Calculated properties

tetragonal Ca4AsBiO (#107), H substituting for O, 1 of 5 replaced by HSE → calculated maximum gap around the Fermi energy 1.316 eV, calculated energy separation between the highest filled and lowest empty states 0.333 eV, cell spin magnetic moment 1 μ_B, maximum local spin moment 0.087 μ_B
AgAlSnSe4 (I-4), As substituting for Se, 1 in 20 by HSE → calculated maximum gap around the Fermi energy 1.359 eV, calculated energy separation between the highest filled and lowest empty states 1.359 eV, cell spin magnetic moment 1 μ_B, maximum local spin moment 0.420 μ_B; vs measured: undoped AgAlSnSe4 (tetragonal): band gap 1.85 eV
La2CoPtO6 (P21/c) by HISS → calculated maximum gap around the Fermi energy 4.630 eV, calculated energy separation between the highest filled and lowest empty states 4.630 eV, maximum local spin moment 2.691 μ_B; vs measured: ordered moment 2.8 μB (monoclinic double perovskite, for Co, 12 K, neutron powder diffraction)
sillimanite (Al2SiO5) (Pnma) by B3PW91 → calculated maximum gap around the Fermi energy 7.382 eV, calculated energy separation between the highest filled and lowest empty states 7.382 eV; vs measured: band gap 9.1 eV (single crystal, XPS valence edge plus core-level electron energy loss onset)
NaSr2RuO6 (P21/c) by HISS (remark: doubtful) → calculated maximum gap around the Fermi energy 1.721 eV
tetragonal Cs2TiBr5I (#107), neutral Cs vacancy, supercell of 36 atoms by HSE → calculated maximum gap around the Fermi energy 2.285 eV, calculated energy separation between the highest filled and lowest empty states 0.000 eV
monoclinic CsRbAgSb (#11) by HSE → calculated maximum gap around the Fermi energy 1.716 eV, calculated energy separation between the highest filled and lowest empty states 1.716 eV
orthorhombic K4Cu2AsSb (#38) by HSE → calculated maximum gap around the Fermi energy 1.718 eV, calculated energy separation between the highest filled and lowest empty states 1.718 eV
tetragonal CdZn4SSe4 (#119) by r²SCAN → calculated maximum gap around the Fermi energy 1.673 eV, calculated energy separation between the highest filled and lowest empty states 1.673 eV
triclinic Cd6ZnSTe6 (#1), Al substituting for Cd (site 3 of 6), 1 of 12 replaced by LDA → calculated maximum gap around the Fermi energy 0.448 eV, calculated energy separation between the highest filled and lowest empty states 0.000 eV
monoclinic PdGeS2Se (#12), O substituting for S (2-fold site), 1 of 12 replaced by GGA-PBEsol → calculated maximum gap around the Fermi energy 0.962 eV, calculated energy separation between the highest filled and lowest empty states 0.962 eV
Na2BSO4F3 (P-1), N substituting for O (site 2 of 4), 4.17% N by r²SCAN (remark: doubtful: the cell isn't fully relaxed) → calculated maximum gap around the Fermi energy 4.155 eV, calculated energy separation between the highest filled and lowest empty states 1.881 eV